Calculated properties

CuInS2 (#156)
functional: PBE
ΔH_f: -0.43 eV per atom
experimental value: CuInS2 (I-42d): formation enthalpy = -221.7 kJ/mol, or -0.5744 eV/atom

Cd2ZnCl6 (#164), +4.5% uniaxial strain along [11-20]
functional: PET-MAD-S 1.6+D3(BJ) (machine-learned potential)
strain energy: 5.652 meV per atom
stress along the uniaxial loading direction (positive for tension): 1.622 GPa

TaNbCN (P4/mmm), +4.5% uniaxial strain along [001], other dimensions held
functional: SCAN
mean density of states in a window of roughly ±0.2 eV centred on E_F: 0.391 states/eV per atom
average electron speed at the Fermi level: 8.267 10⁵ m/s
strain energy: 39.55 meV per atom
stress along the uniaxial loading direction (positive for tension): 24.03 GPa

Cu2Te (#44)
functional: rVV10
remark: doubtful: it includes the strain energy of another functional's geometry
energy difference ΔE with respect to the Fm-3m phase: -8.55 meV per atom

SnGeSi2O8 (Pm), +2% biaxial strain in the (010) plane
functional: GW (G0W0 from PBE)
calculated E_g: 3.75 eV

NbSe2, nanosheet, on the lattice of NbS2
functional: PBEsol
average nearest-neighbor distance: 2.564 Å
vertical distance between the top and bottom atoms: 3.430 Å
average distance from the Se site to its 3 nearest neighbors: 2.564 Å

TaNbCo6 (P4/mmm), +2% uniaxial strain along [100]
functional: PBEsol
volume per atom: 11.6 Å³/atom

ordered In0.75Ga0.25P (#65)
functional: MACE-MPA-0 (machine-learned potential)
remark: without LO-TO splitting
maximum zone-center phonon frequency (no LO-TO splitting): 266 cm^-1

RuBi2 (#58)
functional: PET-MAD-S 1.6 (machine-learned potential)
Voigt–Reuss–Hill shear modulus: 61.35 GPa
Young's modulus (Voigt–Reuss–Hill average): 153.2 GPa
polycrystalline Poisson's ratio ν (Hill average): 0.248
longitudinal wave speed c_L in a polycrystal: 3.915 km/s
transverse wave speed c_T in a polycrystalline solid: 2.265 km/s
Debye temperature from elastic wave velocities: 259.4 K

ordered Nb0.5Ta0.5Al5 (#148)
functional: PET-OMAD-S (machine-learned potential)
bulk elastic modulus: 103 GPa

W2MoS6 (#8)
functional: GFN1-xTB (tight binding)
calculated smallest valence-to-conduction band gap at the same k-point: 1.756 eV

InGaCuO4 (#160)
functional: MACE-MPA-0 (machine-learned potential)
ΔH_f: -1.48 eV per atom

Zr3Mo4CrN8 (#156), +1.6% uniaxial strain along [0001]
functional: PBEsol
remark: doubtful
lattice parameter a: 2.896 Å
lattice constant c: 23.01 Å
ρ: 8.163 g/cm³
average nearest-neighbor distance: 2.173 Å
shortest bond length from Mo to its first coordination sphere: 2.155 Å
first-shell Mo bond distance (max.): 2.208 Å

MnFe2PtNi8 (#99)
functional: vdW-DF-cx
net magnetic moment μ: 1.20 μB/atom

Li2ScTaS4 (#10)
functional: PBE
shortest bond length from Li to its first coordination sphere: 2.571 Å
first-shell Li bond distance (max.): 2.646 Å

hexagonal La2O3, -3% biaxial strain in the (0001) plane
functional: PBEsol
hole effective mass (harmonic mean over directions): 1.248 m_e
strain energy: 23.38 meV per atom
average of the two in-plane principal stresses (tension taken as positive): -7.954 GPa